Task: estimate the DFT-LDA result for BaMgPd2Zn2 in P-3m1, #164.
Answer: calculated bandgap 0.00 eV

Q: What does DFT (r2SCAN) give for TiAuZn in P4mm, #99?
A: The calculated bandgap is 0.00 eV.

Task: estimate the DFT (r2SCAN) result for CsK3Au2Bi2 in Pm.
Answer: calculated bandgap 1.01 eV

Q: What does AM05 give for CaLi2SiSTe3 in Cm, #8?
A: The calculated bandgap is 0.90 eV.

Q: What does hybrid DFT (HSE06) give for ScNi in Pm-3m, #221?
A: The calculated bandgap is 0.00 eV.

Task: estimate the hybrid DFT (HSE06) result for ordered Al0.5Ga0.5N in R3m, #160 (biaxial ε∥ = -0.8%, (0001) plane).
Answer: calculated bandgap 3.96 eV

Task: estimate the DFT-LDA result for MoN in P6_3/mmc, #194 ([0001] axis strained uniaxially by +1%).
Answer: calculated bandgap 0.00 eV
In experiments on unstrained MoN (P63mc), the band gap is 0 eV (a metal, no gap).

Task: estimate the hybrid DFT (HSE06) result for CuAgSn2N2O2 in Pm.
Answer: calculated bandgap 1.24 eV

Task: estimate the evGW0@PBEsol result for SnPS3 in R-3, #148 ([11-20] axis strained uniaxially by -1%).
Answer: calculated bandgap 2.26 eV

Task: estimate the GW (G0W0@HSE06) result for V2MoO8 in Cmm2, #35.
Answer: calculated bandgap 2.64 eV

Task: estimate the DFT (PBEsol) result for Ti4N2PSe in P-6m2, #187.
Answer: calculated bandgap 0.00 eV

Task: estimate the vdW-DF-cx result for La2Ir2Ni in Immm, #71.
Answer: calculated bandgap 0.00 eV

Q: What does rSCAN give for NaLiTe in P4/nmm, #129?
A: The calculated bandgap is 2.88 eV.

Q: What does HSE12 give for HfVSi in P4/nmm, #129?
A: The calculated bandgap is 0.00 eV.

Task: estimate the hybrid DFT (HSE06) result for TiHfMoSi6 in P2, #3.
Answer: calculated bandgap 0.00 eV

Q: What does hybrid DFT (HSE06) give for L12 TaAl3?
A: The calculated bandgap is 0.00 eV.
Experimentally, TaAl3 (I4/mmm) has a band gap of 0 eV (metallic, no gap).

Q: What does hybrid DFT (HSE06) give for GaAl2P2Sb in I-4m2, #119 (at 1 GPa)?
A: The calculated bandgap is 1.60 eV.

Q: What does DFT (PBEsol) give for SnGe in P-6m2?
A: The calculated bandgap is 0.00 eV.

Task: estimate the DFT (PBEsol) result for BaCaMo4O8 in Amm2, #38 ([001] axis strained uniaxially by +1.2%).
Answer: calculated bandgap 0.00 eV

Task: estimate the HSE12+SOC result for MgZn5S4Se2 in P3m1, #156.
Answer: calculated bandgap 3.00 eV

Q: What does HISS give for scheelite LaNbO4 (biaxial ε∥ = +1.6%, (001) plane)?
A: The calculated bandgap is 6.68 eV.
Measurements on unstrained LaNbO4 (monoclinic fergusonite, C2/c) find a band gap of 4.35 eV (powder, UV-vis diffuse reflectance).

Q: What does hybrid DFT (HSE06) give for ordered InAs0.25Sb0.75 in P3m1, #156?
A: The calculated bandgap is 0.00 eV.

Q: What does PBEsol+SOC give for MnFeCoSn in Pmmm, #47 (with the lattice vectors of MnCoRuSn)?
A: The calculated bandgap is 0.00 eV.

Task: estimate the DFT (PBEsol) result for AlN in Fm-3m (+3.6% shear strain between [110] and [001]).
Answer: calculated bandgap 4.12 eV
When AlN (phase not stated) is measured, the band gap is 6.0 eV (gate dielectric).

Q: What does HSEsol give for zincblende SiC (biaxial ε∥ = +1%, (110) plane)?
A: The calculated bandgap is 2.09 eV.
As measured, unstrained SiC (F-43m) has a band gap of 2.3 eV.

Task: estimate the hybrid DFT (HSE06) result for InSH in P-6m2 (on the lattice of ScSH).
Answer: calculated bandgap 0.00 eV

Q: What does WC give for InGaBP3 in P3m1, #156?
A: The calculated bandgap is 0.21 eV.

Task: estimate the DFT (r2SCAN) result for ordered Sn0.375Si0.625 in R3m, #160 (with the lattice vectors of Ge3Si5).
Answer: calculated bandgap 0.00 eV

Task: estimate the HSE03 result for InAl6N7 in R3m, #160.
Answer: calculated bandgap 2.31 eV

Q: What does hybrid DFT (HSE06) give for Ba2CaSb2 in P-3m1, #164?
A: The calculated bandgap is 0.67 eV.

Task: estimate the hybrid DFT (HSE06) result for Ca2MoO5 in C2, #5 (at 6 GPa).
Answer: calculated bandgap 4.50 eV

Q: What does ωB97X give for ZnSiPAs in I2_12_12_1, #24?
A: The calculated bandgap is 6.18 eV.